First-principles data

Q: What does r2SCAN meta-GGA give for In on the Co site in spherocobaltite (CoCO3) (1 out of 8) (remark: not the ground state)?
A: The a is 4.693 Å, the lattice constant c is 14.93 Å, the average bond length at the dopant site (6 nearest neighbors) is 2.159 Å and the ΔV_atom/V_atom is 2.630 %.

Q: What does r2SCAN meta-GGA give for ordered Mg0.5Hg0.5Se [No. 160]?
A: The a is 4.302 Å and the lattice constant c is 20.86 Å.

Task: estimate the DFT (PBEsol) result for Cd on the Ca site in CaPd5 [No. 191] (1 out of 6).
Answer: a 5.230 Å, lattice constant c 4.403 Å, average bond length at the dopant site (18 nearest neighbors) 3.254 Å and ΔV_atom/V_atom -0.592 %

Task: estimate the PBE+D3(BJ) result for ordered AlTe0.25Se0.25S0.5 [No. 156].
Answer: a 7.455 Å and lattice constant c 16.14 Å

Q: What does DFT (PBEsol) give for CdAgPO4 [Cmcm]?
A: The a is 5.567 Å, the b is 9.044 Å, the lattice constant c is 6.876 Å, the mass density is 6.049 g/cm3, the average nearest-neighbor distance is 1.757 Å and the mean P–neighbor distance (4 nearest neighbors) is 1.558 Å.

Task: estimate the DFT (PBE) result for Al on the Si site (site 2 of 3) in ordered Ge1.5Si1.5N4 [No. 6] (1 out of 6).
Answer: a 7.913 Å, b 3.028 Å, lattice constant c 7.975 Å, average bond length at the dopant site (4 nearest neighbors) 1.839 Å and ΔV_atom/V_atom 1.792 %

Q: What does PBE+D3(BJ) give for HfTe2 [No. 164]?
A: The a is 3.882 Å, the lattice constant c is 6.559 Å, the mass density is 8.411 g/cm3, the average nearest-neighbor distance is 2.870 Å and the mean layer spacing is 6.559 Å.
In the lab, it shows a = 3.951, c = 6.658 Å.

Task: estimate the DFT (PBEsol) result for TiNbCN [No. 123].
Answer: a 3.074 Å and lattice constant c 4.326 Å